Calculated properties

Ag8NiS8Sn3Te4 (Cm)
functional: r2SCAN+rVV10
incompressibility: 55 GPa

spinel Al2CdSe4
functional: r²SCAN
incompressibility: 71 GPa
experiment: Al2CdSe4 (defect chalcopyrite, I-4): bulk modulus = 52.1 GPa (second-order Birch-Murnaghan fit, high-pressure X-ray diffraction)

Fe3Ni3Pt2 (Pmmm)
functional: r²SCAN
incompressibility: 209 GPa

Ge2Na4Te5 (P-1)
functional: r²SCAN
incompressibility: 17 GPa

S2SeZn3 (Cc)
functional: r2SCAN+rVV10
incompressibility: 76 GPa

Mg3NiO4 (Pm-3m)
functional: r²SCAN
incompressibility: 179 GPa

AgIn2Na2 (R-3m)
functional: r²SCAN
incompressibility: 33 GPa

B-type O3Sm2
functional: r²SCAN
incompressibility: 143 GPa
experiment: bulk modulus = 125 GPa (polycrystal, fit of published Young's and shear moduli to zero porosity and 0 degC)

BaHf(BO3)2 (R-3c)
functional: r2SCAN+rVV10
incompressibility: 104 GPa

MnHfBr6 (P-31c)
functional: r2SCAN+rVV10
incompressibility: 16 GPa

TaN (P-62m)
functional: r2SCAN+rVV10
incompressibility: 333 GPa
experiment: bulk modulus = 288 GPa (powder, synchrotron X-ray diffraction in a diamond anvil cell)

CaRuSi (P4/nmm)
functional: r²SCAN
incompressibility: 73 GPa

Ag16S8Se16Sn7W (Pm)
functional: r2SCAN+rVV10
incompressibility: 44 GPa

BaCoO5Sm2 (Immm)
functional: r2SCAN+U
incompressibility: 136 GPa

L12 GePt3
functional: r²SCAN
incompressibility: 229 GPa

UMn4Al8 (I4/mmm)
functional: r²SCAN
incompressibility: 101 GPa

ordered InAs0.9375P0.0625 (I-43m)
functional: r2SCAN+rVV10
incompressibility: 61 GPa

AuInTe2 (I-42m)
functional: r²SCAN
incompressibility: 19 GPa

Al2GdPt (Cmcm)
functional: r²SCAN
incompressibility: 98 GPa

FeHoO3 perovskite
functional: r2SCAN+U
incompressibility: 199 GPa

Cr7N16Pd (P-6m2)
functional: r²SCAN
incompressibility: 162 GPa

P2Ta (C2/m)
functional: r²SCAN
incompressibility: 172 GPa

AgCuHgSnTe4 (I-4)
functional: r2SCAN+rVV10
incompressibility: 48 GPa

B6Ni21Sc2 (Fm-3m)
functional: r²SCAN
incompressibility: 230 GPa